DFT results

BeMg15O16 (P4_2/nmc, no. 137)
functional: r2SCAN0
calculated direct gap E_g^dir: 4.31 eV
volumetric mass density: 2.46 g/cm3
energy relative to competing phases: 447 meV atom⁻¹

Al3DyC3 (Pnma, no. 62)
functional: HSE06
remark: 4f levels left out
calculated direct gap E_g^dir: 0.85 eV
calculated E_g^SOC: 0.66 eV

Li6O2Te (Fm-3m, no. 225)
functional: HSE06
calculated direct gap E_g^dir: 2.51 eV
calculated E_g^SOC: 2.36 eV
volumetric mass density: 2.65 g/cm3
energy relative to competing phases: 177 meV atom⁻¹

magnesium pyrovanadate (P-3, no. 147)
functional: HSE06
calculated direct gap E_g^dir: 3.55 eV

Sr4NaB3N6 (Im-3m, no. 229)
functional: HSE06
calculated direct gap E_g^dir: 4.05 eV

Li6InN3 (P-1)
functional: HSE06
calculated direct gap E_g^dir: 2.46 eV

ZnCuLiSiS4 (I-4, no. 82)
functional: HSE06
calculated direct gap E_g^dir: 3.62 eV
volumetric mass density: 3.24 g/cm3
energy relative to competing phases: 13 meV atom⁻¹

BeZn2S3 (Cmc2_1, no. 36)
functional: HSE06
calculated direct gap E_g^dir: 4.34 eV

MgZnO2 (I41/amd)
functional: HSE06
calculated direct gap E_g^dir: 4.96 eV
lab value: MgZnO2 (alloy, P63mc): band gap = 4.5 eV (film)

CaF2 (Fm-3m)
functional: HSE06
calculated direct gap E_g^dir: 9.80 eV
lab value: smallest direct gap = 12.1 eV (far-UV reflectance)

LiHg2Cd8MoS12 (P1)
functional: HSE06
calculated direct gap E_g^dir: 0.79 eV

TiLiSiO4 (Pnma, no. 62)
functional: HSE06
calculated direct gap E_g^dir: 3.03 eV
volumetric mass density: 3.41 g/cm3
energy relative to competing phases: 4 meV atom⁻¹

Tl2ZrO3 (Cmcm)
functional: HSEsol
calculated direct gap E_g^dir: 3.25 eV
calculated E_g^SOC: 2.63 eV
volumetric mass density: 8.29 g/cm3
energy relative to competing phases: 169 meV atom⁻¹

Ra3Ge4Se (I4/mcm, no. 140)
functional: r2SCANh
calculated direct gap E_g^dir: 1.35 eV
calculated E_g^SOC: 1.36 eV
volumetric mass density: 6.41 g/cm3
energy relative to competing phases: -19 meV atom⁻¹

CaSn(BO3)2 (R-3)
functional: HSE06
calculated direct gap E_g^dir: 6.24 eV
calculated E_g^SOC: 5.88 eV

NiTiB2O6 (R-3, no. 148)
functional: r2SCANh
calculated direct gap E_g^dir: 3.69 eV
volumetric mass density: 4.20 g/cm3
energy relative to competing phases: 1 meV atom⁻¹

WCrSiO8 (C222_1, no. 20)
functional: HSE06
calculated direct gap E_g^dir: 2.74 eV
calculated E_g^SOC: 2.61 eV

ordered MgSe0.2S0.8 (I4/mmm, no. 139)
functional: HSE06+D3
calculated direct gap E_g^dir: 3.78 eV
calculated E_g^SOC: 3.55 eV
volumetric mass density: 3.16 g/cm3
energy relative to competing phases: 12 meV atom⁻¹

HfZnN2 (P3m1, no. 156)
functional: HSE06
calculated direct gap E_g^dir: 3.73 eV
calculated E_g^SOC: 3.30 eV

ordered Cd0.8Zn0.2S (R3m, no. 160)
functional: r²SCAN
calculated direct gap E_g^dir: 1.61 eV

In2Y4Se7 (P2_1/m, no. 11)
functional: r²SCAN
calculated direct gap E_g^dir: 1.02 eV

strontium hexafluorogermanate (R-3, no. 148)
functional: HSE06
calculated direct gap E_g^dir: 8.52 eV

silver sulfide (P2_12_12_1, no. 19)
functional: r2SCANh
calculated direct gap E_g^dir: 1.02 eV
volumetric mass density: 6.86 g/cm3
energy relative to competing phases: 15 meV atom⁻¹
lab value: Ag2S (P21/c): band gap = 1.1 eV (approximate); Ag2S (acanthite, P21/c): density = 7.24 g/cm³ (X-ray density)

BeCuP (F-43m, no. 216)
functional: HSEsol
calculated direct gap E_g^dir: 2.27 eV
volumetric mass density: 4.60 g/cm3
energy relative to competing phases: 72 meV atom⁻¹

TaO5As (Pnma, no. 62)
functional: HSE06
calculated direct gap E_g^dir: 5.64 eV

beta-MnTe2O5
functional: r2SCAN+U
calculated direct gap E_g^dir: 2.35 eV
calculated E_g^SOC: 2.14 eV

Ca3Ga3Ge2TaO14 (P321)
functional: HSE06
calculated direct gap E_g^dir: 5.53 eV
calculated E_g^SOC: 5.44 eV
volumetric mass density: 4.98 g/cm3
energy relative to competing phases: 15 meV atom⁻¹

TaHf2O5N (Pca2_1, no. 29)
functional: HSE06
calculated direct gap E_g^dir: 4.13 eV
volumetric mass density: 9.74 g/cm3
energy relative to competing phases: 50 meV atom⁻¹

Sr21B6N20 (Pm, no. 6)
functional: r²SCAN
calculated direct gap E_g^dir: 0.67 eV

InMg2BiO6 (R3, no. 146)
functional: HSE06
calculated direct gap E_g^dir: 3.19 eV
volumetric mass density: 6.60 g/cm3
energy relative to competing phases: 26 meV atom⁻¹

CsScS2 (P3121)
functional: HSE06
calculated direct gap E_g^dir: 3.70 eV
calculated E_g^SOC: 3.64 eV

V3TlO8 (P2/c, no. 13)
functional: HSE06
calculated direct gap E_g^dir: 2.03 eV